r2SCAN meta-GGA run on Cu6Pt5PdNi2Co2 (P1) finished: density = 13.65 g/cm³, mean distance to the nearest neighbour = 2.524 Å, lattice constant a = 4.594 Å, lattice constant b = 5.384 Å, lattice constant c = 9.130 Å, mean distance from Ni to its 12 nearest neighbours = 2.619 Å
r2SCAN+D3(BJ) run on zirconium titanium niobium iodide ZrTiNb2I12 (C2/m) finished: density = 5.332 g/cm³, mean distance to the nearest neighbour = 2.834 Å, lattice constant a = 14.60 Å, lattice constant b = 12.54 Å, lattice constant c = 7.236 Å, β of the conventional cell = 119.7 °
DFT (PBEsol) run on magnesium cadmium mercury selenide MgCdHg2Se4 (P-1) finished: density = 7.019 g/cm³, mean distance to the nearest neighbour = 2.533 Å, lattice constant a = 4.406 Å, lattice constant b = 7.038 Å, lattice constant c = 13.28 Å, mean distance from Mg to its 4 nearest neighbours = 2.617 Å
rVV10 run on V4Se7S (P3m1) finished: density = 5.323 g/cm³, mean distance to the nearest neighbour = 2.440 Å, lattice constant a = 6.862 Å, lattice constant c = 6.034 Å, mean distance from Se to its 3 nearest neighbours = 2.533 Å, mean distance from S to its 3 nearest neighbours = 2.346 Å
r2SCAN meta-GGA run on intermetallic Ni3Al2AgCu9 (Cm) finished: density = 8.385 g/cm³, mean distance to the nearest neighbour = 2.483 Å, lattice constant a = 4.509 Å, lattice constant b = 7.783 Å, lattice constant c = 10.39 Å, β of the conventional cell = 98.61 °
DFT (PBEsol) run on Li4SiGeS6 (Cm) finished: density = 2.264 g/cm³, mean distance to the nearest neighbour = 2.224 Å, lattice constant a = 6.737 Å, lattice constant b = 11.42 Å, lattice constant c = 6.738 Å, β of the conventional cell = 114.8 °
r2SCAN meta-GGA run on intermetallic CaHfZrIr2 (I-4m2) finished: density = 10.40 g/cm³, mean distance to the nearest neighbour = 2.788 Å, mean distance from Hf to its 4 nearest neighbours = 2.681 Å, mean distance from Zr to its 4 nearest neighbours = 2.681 Å
DFT (PBEsol) run on HgZn3Mg6S2Te8 (Cm) finished: density = 4.557 g/cm³, mean distance to the nearest neighbour = 2.626 Å, lattice constant a = 36.03 Å, lattice constant b = 4.367 Å, lattice constant c = 7.557 Å, β of the conventional cell = 94.00 °
HSE06 hybrid DFT run on NbFePbBaO6 (F-43m) finished: density = 7.551 g/cm³, mean distance to the nearest neighbour = 2.159 Å, lattice constant a = 8.033 Å, mean distance from Ba to its 12 nearest neighbours = 2.840 Å, mean distance from Pb to its 12 nearest neighbours = 2.840 Å
r2SCAN meta-GGA run on intermetallic SrPdInGa3 (Cmcm) finished: density = 6.850 g/cm³, mean distance to the nearest neighbour = 2.756 Å, lattice constant a = 4.363 Å, lattice constant b = 16.69 Å, lattice constant c = 6.898 Å, mean distance from In to its nearest neighbour = 2.646 Å
r2SCAN meta-GGA run on zinc cadmium tungsten selenide ZnCdW2Se8 (P2) finished: density = 7.183 g/cm³, mean distance to the nearest neighbour = 2.501 Å, lattice constant a = 5.532 Å, lattice constant b = 7.335 Å, lattice constant c = 6.708 Å, β of the conventional cell = 91.07 °
DFT (PBEsol) run on intermetallic Ti2Cr2AlGa11 (Fmm2) finished: density = 6.967 g/cm³, mean distance to the nearest neighbour = 2.646 Å, lattice constant a = 7.485 Å, lattice constant b = 7.495 Å, lattice constant c = 16.89 Å, mean distance from Al to its 12 nearest neighbours = 2.760 Å
r2SCAN meta-GGA run on W2IrRh3Al2 (I4mm) finished: density = 13.72 g/cm³, mean distance to the nearest neighbour = 2.604 Å, lattice constant a = 3.998 Å, lattice constant c = 13.97 Å, mean distance from Rh to its 12 nearest neighbours = 2.713 Å, mean distance from Ir to its 12 nearest neighbours = 2.714 Å
DFT (PBEsol) run on intermetallic Ti3AlGa (Cm) finished: density = 5.051 g/cm³, mean distance to the nearest neighbour = 2.653 Å, mean distance from Al to its 14 nearest neighbours = 2.923 Å, mean distance from Ga to its 14 nearest neighbours = 2.930 Å
DFT (PBEsol) run on CdNa2Br3Cl (Amm2) finished: density = 3.666 g/cm³, mean distance to the nearest neighbour = 2.743 Å, lattice constant a = 4.043 Å, lattice constant b = 11.39 Å, lattice constant c = 8.526 Å, mean distance from Br to its 4 nearest neighbours = 2.886 Å
rev-vdW-DF2 run on niobium tin rhenium selenide NbSn2ReSe8 (Cm) finished: density = 6.718 g/cm³, mean distance to the nearest neighbour = 2.593 Å, lattice constant a = 12.25 Å, lattice constant b = 3.520 Å, lattice constant c = 13.46 Å, β of the conventional cell = 101.9 °
r2SCAN meta-GGA run on intermetallic Ta2RuNi5 (Cmmm) finished: density = 12.61 g/cm³, mean distance to the nearest neighbour = 2.573 Å, lattice constant a = 7.310 Å, lattice constant b = 7.500 Å, lattice constant c = 3.634 Å, mean distance from Ni to its 12 nearest neighbours = 2.599 Å
HSE06 hybrid DFT run on PbGe2Si5 (Fmm2) finished: density = 4.518 g/cm³, mean distance to the nearest neighbour = 2.402 Å, mean distance from Pb to its 4 nearest neighbours = 2.613 Å
r2SCAN meta-GGA run on Ga2InAlAg4S8 (C2/m) finished: density = 4.767 g/cm³, mean distance to the nearest neighbour = 2.383 Å, lattice constant a = 30.00 Å, lattice constant b = 3.633 Å, lattice constant c = 6.329 Å, β of the conventional cell = 101.7 °
r2SCAN meta-GGA run on Sr12SiGe3O4 (Pm) finished: density = 4.369 g/cm³, mean distance to the nearest neighbour = 2.691 Å, lattice constant a = 7.138 Å, lattice constant b = 10.12 Å, lattice constant c = 7.162 Å, β of the conventional cell = 90.00 °
r2SCAN+rVV10 run on B3PN2 (Cmcm) finished: density = 2.266 g/cm³, mean distance to the nearest neighbour = 1.535 Å, lattice constant a = 8.236 Å, lattice constant b = 4.748 Å, lattice constant c = 6.852 Å, mean distance from N to its 3 nearest neighbours = 1.480 Å
r2SCAN meta-GGA run on Ru4NiPt3Al8 (I4/mmm) finished: density = 9.843 g/cm³, mean distance to the nearest neighbour = 2.558 Å, lattice constant a = 8.322 Å, lattice constant c = 6.158 Å, mean distance from Pt to its 8 nearest neighbours = 2.603 Å, mean distance from Ni to its 8 nearest neighbours = 2.545 Å
DFT (PBEsol) run on intermetallic Ru2IrRhCo3 (Pm) finished: density = 12.85 g/cm³, mean distance to the nearest neighbour = 2.535 Å, lattice constant a = 4.545 Å, lattice constant b = 2.624 Å, lattice constant c = 14.69 Å, β of the conventional cell = 95.92 °
r2SCAN meta-GGA run on intermetallic Cu2Ag7 (P-31m) finished: density = 10.12 g/cm³, mean distance to the nearest neighbour = 2.771 Å, lattice constant a = 4.922 Å, lattice constant c = 6.902 Å, mean distance from Cu to its 12 nearest neighbours = 2.805 Å
HSE06 hybrid DFT run on Mg5SrTe2Se4 (C2) finished: density = 4.506 g/cm³, mean distance to the nearest neighbour = 2.774 Å, lattice constant a = 7.052 Å, lattice constant b = 12.26 Å, lattice constant c = 7.039 Å, β of the conventional cell = 109.2 °
r2SCAN meta-GGA run on intermetallic YScRu3Ni (R3m) finished: density = 8.418 g/cm³, mean distance to the nearest neighbour = 2.723 Å, mean distance from Sc to its 16 nearest neighbours = 3.065 Å, mean distance from Y to its 16 nearest neighbours = 3.066 Å
DFT (PBEsol) run on yttrium indium iridium oxide YInIr2O7 (Imma) finished: density = 9.161 g/cm³, mean distance to the nearest neighbour = 2.022 Å, lattice constant a = 7.002 Å, lattice constant b = 7.220 Å, lattice constant c = 10.04 Å, mean distance from Y to its 8 nearest neighbours = 2.379 Å
HSE06 hybrid DFT run on strontium yttrium silver selenide Sr2YAgSe4 (P2/m) finished: density = 5.231 g/cm³, mean distance to the nearest neighbour = 2.944 Å, lattice constant a = 7.325 Å, lattice constant b = 4.274 Å, lattice constant c = 7.407 Å, β of the conventional cell = 109.7 °
HSE06 hybrid DFT run on Sr3Na3As2Sb (P-62m) finished: density = 3.901 g/cm³, mean distance to the nearest neighbour = 3.140 Å, lattice constant a = 7.958 Å, lattice constant c = 4.684 Å, mean distance from As to its 9 nearest neighbours = 3.233 Å
DFT (PBEsol) run on barium selenide BaSe2 (C2/c) finished: density = 5.123 g/cm³, mean distance to the nearest neighbour = 2.704 Å, lattice constant a = 9.565 Å, lattice constant b = 4.863 Å, lattice constant c = 9.236 Å, β of the conventional cell = 117.0 ° [experimental value: density = 4.94 g/cm³ (ThC2 type, X-ray diffraction), a = 9.82, b = 4.929, c = 9.335 Å (powder, Guinier X-ray diffraction, on the paper's own axes)]
DFT (PBEsol) run on NaLiB12C2 (Pm) finished: density = 2.482 g/cm³, mean distance to the nearest neighbour = 1.736 Å, lattice constant a = 5.321 Å, lattice constant b = 4.719 Å, lattice constant c = 5.483 Å, β of the conventional cell = 116.8 °
DFT (PBEsol) run on magnesium zinc mercury telluride Mg2ZnHgTe4 (Pm) finished: density = 5.310 g/cm³, mean distance to the nearest neighbour = 2.711 Å, lattice constant a = 6.365 Å, lattice constant b = 4.500 Å, lattice constant c = 9.006 Å, β of the conventional cell = 90.05 °